- Ag4Zn2Si2Se3S5 (P1, #1), under uniaxial strain of +3% in the [100] direction: GW (G0W0@r2SCAN) calculated energy gap 2.44 eV
- SnTiS2Se2 (P3m1): TASK calculated energy gap 0.55 eV
- LiO (P-6m2), +4.5% shear strain between [0001] and [11-20]: WC calculated energy gap 1.88 eV; vs measured: unstrained LiO (P63/mmc): optical gap 3.0 eV (powder, 295 K, UV/Vis diffuse reflectance)
- MnCo2Sn3 (Cmmm, #65), +1% equibiaxial strain in (100): HSE06 (remark: doubtful: it relaxed to a cell whose proportions differ from the given one's by over 8%) calculated energy gap 0.00 eV
- ordered AlSe0.5S0.5 (P3m1, #156), in the Ga2SeS lattice: r2SCAN+D3(BJ) calculated energy gap 1.51 eV
- Pt4Ag6LiAu (I4/mmm, #139): AM05 calculated energy gap 0.00 eV
- Sc3Ru2Au (P4/mmm, #123): HSE06 calculated energy gap 0.00 eV
- HfCoNiGa (Imm2, #44): HSE06 calculated energy gap 0.00 eV